First-principles data

Formula; Symmetry; Method; V_MLIP (MLIP-relaxed geometry, not DFT-relaxed) [Å3/atom]; E_f (MLIP energy and geometry, not DFT-relaxed) [eV/atom]; Energy relative to competing phases from a machine-learning potential, on a geometry optimized with the potential but not with DFT [meV atom⁻¹]; measured
Sc2ONCl; P3m1; a learned potential, on a structure that the potential relaxed and DFT didn't; 14.49; -2.703; 154; -
CrCoB₄; R3̄m; a learned potential, on a structure that the potential relaxed and DFT didn't; 7.56; -0.173; 141; -
NbTcO₅; P1̄; a learned potential, on a structure that the potential relaxed and DFT didn't; 11.33; -2.077; 55; -
bismuth niobate (BiNbO₄); P3₁; a learned potential, on a structure that the potential relaxed and DFT didn't; 19.65; -2.034; 206; BiNbO4 (P-1): volume = 13.55 Å³/atom (diffraction)
Ti₂Co₂In; I4/mmm; a learned potential, on a structure that the potential relaxed and DFT didn't; 14.57; -0.188; 126; -
V₂NiCuSi₂; Pmn2₁; a learned potential, on a structure that the potential relaxed and DFT didn't; 12.36; -0.424; 37; -
Ba₄H₇; P6₃/mmc; a learned potential, on a structure that the potential relaxed and DFT didn't; 17.96; -0.535; 54; -